| crystal | space group | system | expt. | theory | remark | result |
|---|---|---|---|---|---|---|
| HfTa3C4 | Pm-3m | - | - | DFT-r2SCAN | - | lattice parameter along the a axis 4.500 angstrom |
| GeO₈SiSnZr | Pmmm | - | - | DFT-r2SCAN | - | conduction-band effective mass 0.39 m0 |
| AsIn₃P₂ | P3m1 | (11-20) slab, thickness t = 6.3 Å | - | DFT (LDA) | - | ionization potential 5.3 eV |
| α-Al2O3 | R-3c | - | bulk modulus 254 GPa (corundum (α), 300 K, ruby, 0.05 mol% Cr3+, to 9 GPa) | SevenNet-l3i5 (machine-learned potential) | - | bulk modulus B 229 GPa |
| GaIn₂N₃ | P6₃mc | S substitutional on N (S_N) (next to 1 Ga and 3 In), 1 out of 18 | - | DFT-PBE | - | theoretical ε(lowest unoccupied) − ε(highest occupied) 0.000 eV |
| Mo | - | (110) film, about 9 Å thick, with W for the outermost Mo | - | DFT-r2SCAN | - | DOS within ~0.2 eV of EF 0.696 states/eV per atom |
| CsHClF | Ima2 | - | - | DFT-PBEsol | - | lattice parameter along the a axis 8.366 angstrom; b-axis length 6.862 angstrom; lattice constant c 6.771 angstrom |
| cuprite-type Ag₂O | - | - | band gap 1.4 eV | HSEsol | - | theoretical energy gap 1.2 eV |
| 1T-Se₂Sn | P-3m1 | isolated sheet, thickness of 5 layers | - | DFT (LDA) | - | ionization potential 6.0 eV |
| tetragonal GeS2 | I-42d | (110) surface, 7.9 Å film | - | rev-vdW-DF2 | - | theoretical direct band gap 1.896 eV |
| AgPt | P4/mmm | - | - | DFT-PBEsol | - | orientationally averaged unscreened plasma frequency 6.890 eV; ħω_p,ab 7.604 eV; c-axis Drude plasma frequency 5.175 eV; ⟨ρλ⟩ (orientational average) 8.232 10⁻¹⁶ Ω m²; basal-plane ρλ 6.721 10⁻¹⁶ Ω m²; ρλ along the c-axis 14.96 10⁻¹⁶ Ω m² |
| TaN | P-62m | (10-10) surface, 10.5 Å film | - | optB88-vdW | doubtful: it includes the strain energy of another functional's geometry | E_surf 3.7 J/m² |
| α-Cs3Sb2Cl9 | P321 | neutral O interstitial, 28-atom cell | undoped Cs3Sb2Cl9 (P321): optical gap 2.96 eV (powder, diffuse reflectance) | HSE06@PBE | - | theoretical maximum bandgap in the neighbourhood of the Fermi energy 2.885 eV; theoretical ε(lowest unoccupied) − ε(highest occupied) 2.885 eV |
| GeSiTi | C2/c | (001) slab, thickness t = 10.8 Å | - | DFT-PBEsol | - | workfunction 4.0 eV |
| CoGeMn | P6₃/mmc | (11-20) slab, thickness t = 8.0 Å | - | DFT-PBEsol | - | net spin moment 1.2 μ_B/atom |
| CaCd₂Mg₂O₆Zn | Cm | - | - | DFT-PBEsol | doubtful: the cell and its end members may not have kept one structure | ΔH_mix relative to MgCdZnO₃ (Cm) and MgCdCaO₃ (Cm) 18.36 meV per atom |
| Lu₄OS₅ | C2 | (100) slab, thickness t = 4.9 Å | - | DFT-r2SCAN | - | theoretical direct band gap 2.639 eV |
| MgCd2C3N6 | C2/m | - | - | rVV10 | doubtful: it includes the strain energy of another functional's geometry | formation enthalpy -0.3 eV atom⁻¹ |
| CN₅Ti₆ | Cmmm | - | - | DFT-PBE | - | formation enthalpy -1.6 eV atom⁻¹ |
| CN₂Ta₂W | Amm2 | - | - | DFT-PBE | - | lattice parameter along the a axis 2.900 angstrom; b-axis length 9.178 angstrom; lattice constant c 5.185 angstrom; D_calc 14.10 g/cc; average distance from each atom to its closest neighbor 2.071 angstrom; shortest nearest-neighbor distance 2.015 angstrom |
| Mo₂S₃Te | Cm | isolated sheet, thickness of 2 layers | - | HSE06@PBE | doubtful | electron affinity χ 5.0 eV |
| GeSiCSn | R3m | (11-20) surface, 7.5 Å film | - | DFT-PBEsol | - | ionization potential 4.5 eV |
| As₃Ga₈P₃Sb₂ | Pm | neutral vacant P site (Va_P) (site 3 of 3), 32 atoms per supercell, pure elements as reference | - | DFT (LDA) | doubtful: it includes the strain energy of another functional's geometry | defect formation energy 3.0 eV |
| Ge₆Si₅Sn | P3m1 | neutral Sn-on-Ge antisite (Sn_Ge) (site 6 of 6), 36 atoms per supercell, pure elements as reference | - | DFT-PBEsol | doubtful: it includes the strain energy of another functional's geometry | defect formation energy 0.2 eV |